Within PBEsol, orthorhombic Ta6NbC7 (tantalum niobium carbide) (Immm, no. 71) (+0.5% biaxial strain in the (001) plane) is found to have a V/N of 11.0 Å^3/atom.
cubic Nb-Al compound NbAl2 (Fm-3m, no. 225) was studied in SevenNet-l3i5 (machine-learned potential), where its V/N equals 20.9 Å^3/atom.
tetragonal Na6Mn2O5 (sodium manganese oxide) (P42/mnm, no. 136) was studied in PBE+U, where its V/N equals 16.1 Å^3/atom.
As measured, unstrained Na2NiO2 (Cmc21) has a volume of 11.84 Å³/atom (diffraction). orthorhombic Na2NiO2 (sodium nickel oxide) (Immm, no. 71) (+2% uniaxial strain along [100]) was studied in PBEsol, where its V/N equals 12.3 Å^3/atom.
Within vdW-DF-cx, rhombohedral MgHgS2 (magnesium mercury sulfide) (R3m, no. 160) (+3% biaxial strain in the (0001) plane) is found to have a V/N of 25.3 Å^3/atom.
monoclinic ScTaO4 (scandium tantalate) (Pc, no. 7) (at 3 GPa) was studied in SevenNet-l3i5 (machine-learned potential), where its V/N equals 11.0 Å^3/atom.
Within PBEsol, tetragonal SmMn2Si2 (samarium manganese silicide) (I4/mmm, no. 139) (-2% biaxial strain in the (001) plane) is found to have a V/N of 15.3 Å^3/atom.
Within SevenNet-l3i5 (machine-learned potential), KAlHf2S5O (Amm2) is found to have a V/N of 22.9 Å^3/atom.
rhombohedral Sc4AlN5 (scandium aluminum nitride) (R-3m, no. 166) (-3.6% biaxial strain in the (0001) plane) was studied in PET-MAD-S 1.6 (machine-learned potential), where its V/N equals 10.0 Å^3/atom.
trigonal Mg2Zn2S3Se (P3m1, no. 156) was studied in SevenNet-l3i5 (machine-learned potential), where its V/N equals 22.6 Å^3/atom.
When BP (F-43m) is measured, the volume is 11.77 Å³/atom (diffraction). wurtzite boron phosphide was studied in PBE, where its V/N equals 12.0 Å^3/atom.
NbP (I41md) was studied in AM05, where its V/N equals 15.5 Å^3/atom.